Calculated properties

Hf2TiS6 (C2/m), Nb atom occupying a Hf lattice site, in the growth that favours it most by r²SCAN+rVV10 with HSE06 band edges → formation energy (EF = Eg/2) 0.34 eV
AlSnSbO6 (P-31c), Al monovacancy, in the growth that favours it most by r²SCAN with HSE06 band edges (remark: further charges may be stable) → defect formation energy ΔHD,q (q = +2, EF = EV) 4.18 eV, defect formation energy ΔHD,q (q = +1, EF = EV) 4.78 eV, defect formation energy ΔHD,q (q = 0, EF = EV) 6.11 eV, defect formation energy ΔHD,q (q = -1, EF = EV) 7.75 eV, defect formation energy ΔHD,q (q = -2, EF = EV) 9.49 eV, defect formation energy ΔHD,q (q = -3, EF = EV) 12.02 eV
(010)-oriented beta-ammonium lithium sulfate surface (Pna2_1), outermost layer H, subsurface H, NO and 2 H, from the bulk band edges by hybrid DFT (HSE06) → ionization energy 7.25 eV
TlSbP2S6 (P2_1), N atom occupying a S lattice site, site 2a at 0.17 0.41 0.52, in the growth that favours it most by r²SCAN+rVV10 with HSE06 band edges (remark: further charges may be stable) → formation energy (EF = Eg/2) 1.30 eV
Cd0.857Ge0.143Te (F-43m), statistically disordered mixed crystal by r²SCAN+rVV10 → mixing enthalpy 6.3 meV per atom, solid-solution interaction parameter W 0.103 eV per shared site, ρ 5.63 g cm⁻³, excess volume relative to Vegard's law -0.9 %
A-type dysprosia, Dy monovacancy by hybrid DFT (HSE06) (remark: further charges may be stable; 4f levels left out) → (3+/2+) triple donor level above the valence band 0.08 eV, (3+/2+) triple donor level below the conduction band 5.67 eV, (2+/+) double donor level above the valence band 0.77 eV, (2+/+) double donor level below the conduction band 4.98 eV, (+/-) transition level above the valence band 1.17 eV, (+/-) transition level below the conduction band 4.57 eV
Pd(NO3)2 (P21/c), (100) surface, ending in half a plane of O over O by r²SCAN+rVV10 → calculated Eg(surface) 1.84 eV
Zn3Te2Se (Cc), N atom occupying a Se lattice site by hybrid DFT (HSE06) → (0/-) acceptor level above the valence band 0.06 eV, (0/-) acceptor level below the conduction band 2.17 eV
Sc4CSb2 (I4/mmm), (101) surface, ending in Sc over ScC and, on the other side, ending in Sb over Sc by DFT (r2SCAN) → average surface energy 1.23 J m⁻², average of the principal surface stresses (mean of both faces, tension positive) 1.2 N/m
(010)-oriented sodium dipotassium citrate surface (P-1), outermost layer K, subsurface 2 O by r²SCAN+rVV10 → displacement of surface potassium atoms away from the middle of the slab -0.10 Å
monoclinic ZrO2 (P21/c), Mg on Zr's site next to a vacancy of O by hybrid DFT (HSE06) (remark: the host may rearrange around Mg_Zr–v_O(+2)) → metastable (2+/+) double donor level above the valence band 1.36 eV, metastable (2+/+) double donor level below the conduction band 3.84 eV
(130)-oriented Sr4SnSe5 surface (I4), outermost layer Sr4SnSe5, subsurface Sr4SnSe5, from the bulk band edges by hybrid DFT (HSE06) → electron affinity (EA) 1.87 eV
ZnV3O8 (Iba2) by r²SCAN+U → average volume per atom 12.3 Å³/atom; vs lab value: volume = 12.44 Å³/atom (diffraction)
(010)-oriented La2Se2S surface (Cmc2_1), outermost layer Se, subsurface La by r²SCAN+rVV10 → displacement of surface selenium atoms away from the middle of the slab -0.07 Å
(010)-oriented AgScCr2O8·2H2O surface (P-1), outermost layer H, subsurface half a plane of O2H2 and O by DFT (r2SCAN) → displacement of surface hydrogen atoms away from the middle of the slab -0.13 Å
MgGeN2 (Cm), Mg on Ge's site, site 2a at 0.75 0 0.27 by r²SCAN with HSE06 band edges (remark: further charges may be stable) → (-/2-) double acceptor level above the valence band 1.08 eV, (-/2-) double acceptor level below the conduction band 1.68 eV
NiSi (Pnma), H migration by the interstitial mechanism, orthorhombic by DFT (r2SCAN) → migration barrier along [0 1 0] 0.26 eV, upper bound on the 3D migration barrier 0.47 eV
Mg2OSe (Pmmn), Se on O's site by r²SCAN with HSE06 band edges → zero-phonon line (ZPL) for electron capture at q = +1 3.06 eV, relaxation energy E_rel (electron capture, initial charge +1) 0.84 eV, mean phonon energy ħω for electron capture at q = +1 33 meV, lower limit of the Huang-Rhys parameter for electron capture at q = +1 25.9, classical electron capture barrier for charge state +1 1.46 eV, vertical emission energy for radiative electron capture by the +1 state 2.22 eV
BiIn3S4 (Cc), Bi monovacancy, in the growth that favours it most by r²SCAN+rVV10 with HSE06 band edges (remark: further charges may be stable) → defect formation energy ΔHD,q (q = +1, EF = EV) -0.23 eV, defect formation energy ΔHD,q (q = -1, EF = EV) 1.75 eV, defect formation energy ΔHD,q (q = -2, EF = EV) 3.62 eV
SrZn2O3 (Immm), H interstitial by r²SCAN with HSE06 band edges → (+/-) transition level above the valence band 2.82 eV, (+/-) transition level below the conduction band 0.17 eV
BaMgAsF (P4/nmm), C atom occupying an As lattice site by r²SCAN with HSE06 band edges → (0/-) acceptor level above the valence band 1.19 eV, (0/-) acceptor level below the conduction band 1.01 eV
ZnV2O6 (Pbcn), (110) surface, ending in O over O and V by DFT (r2SCAN) → height of occupied surface states above the valence-band maximum (VBM) 0.64 eV, mean of the two principal surface stresses (tension positive) 0.0 N/m
CuAu-I ordered In0.5Ga0.5As, Be atom occupying a Ga lattice site next to a Si atom occupying an In lattice site, an ordered alloy by hybrid DFT (HSE06) → association energy for p-type limit, EF = Ev (energy cost of separating the pair) 0.24 eV, association energy for EF = Ev + Eg/2 (energy cost of separating the pair) 0.24 eV, association energy for n-type limit, EF = Ec (energy cost of separating the pair) 0.24 eV, association energy for neutral pair from neutral constituents (energy cost of separating the pair) 0.87 eV
rutile stannic oxide, Ga atom occupying a Sn lattice site by r²SCAN with HSE06 band edges (remark: further charges may be stable) → (0/-) acceptor level above the valence band 0.93 eV, (0/-) acceptor level below the conduction band 1.91 eV
(0001)-oriented ZnNi4O8 surface (R-3m), outermost layer half a plane of Zn, subsurface 4 O by DFT (r2SCAN) → surface energy γ 0.92 J m⁻²
wurtzite aluminum nitride (P6_3mc), vacancy-mediated Al self-diffusion, ion charge: 3, path: the easiest that leads in all three directions by r²SCAN on a learned potential's paths (remark: The barrier in all three directions came out 0.12 eV below that of the easiest path, which can't be so. The two calculations differ in their size corrections or in the hops that they took to DFT, and both are that unsure) → energy barrier for 3D migration 2.33 eV
C5H9LiO2 (P21/c) by r²SCAN+rVV10 → exfoliation energy normalised by in-plane area 9.9 meV/Å², E_exfoliation 6 meV per atom, depth of the monolayer valence band maximum below the vacuum level 6.38 eV, electron affinity EEA of the free-standing monolayer 0.66 eV, monolayer thickness t (top to bottom atomic plane) 13.43 Å
(001)-oriented W11MoO36 surface (Pmmm), outermost layer half a plane of O, subsurface MoO, from the bulk band edges by hybrid DFT (HSE06) → ionization energy 8.87 eV
monoclinic gallium(III) oxide, Sb atom occupying a Ga lattice site, site 4i at 0.34 0 0.19 by r²SCAN with HSE06 band edges → number of unpaired electrons (q = +2) 0.00, number of unpaired electrons (q = +1) 1, number of unpaired electrons (q = 0) 0.00
Bi3RuO7 (C222_1) by DFT (r2SCAN) → ΔEf -1.24 eV atom⁻¹
CaIn2S4 (Cccm), Sn on In's site by r²SCAN with HSE06 band edges → number of unpaired electrons (q = +1) 0.00, number of unpaired electrons (q = 0) 1, number of unpaired electrons (q = -1) 0.00
(010)-oriented Ca3Au2Bi2 surface (Cmmm), outermost layer half a plane of Ca, subsurface Bi by r²SCAN+rVV10 → mean of the two principal surface stresses (tension positive) -0.2 N/m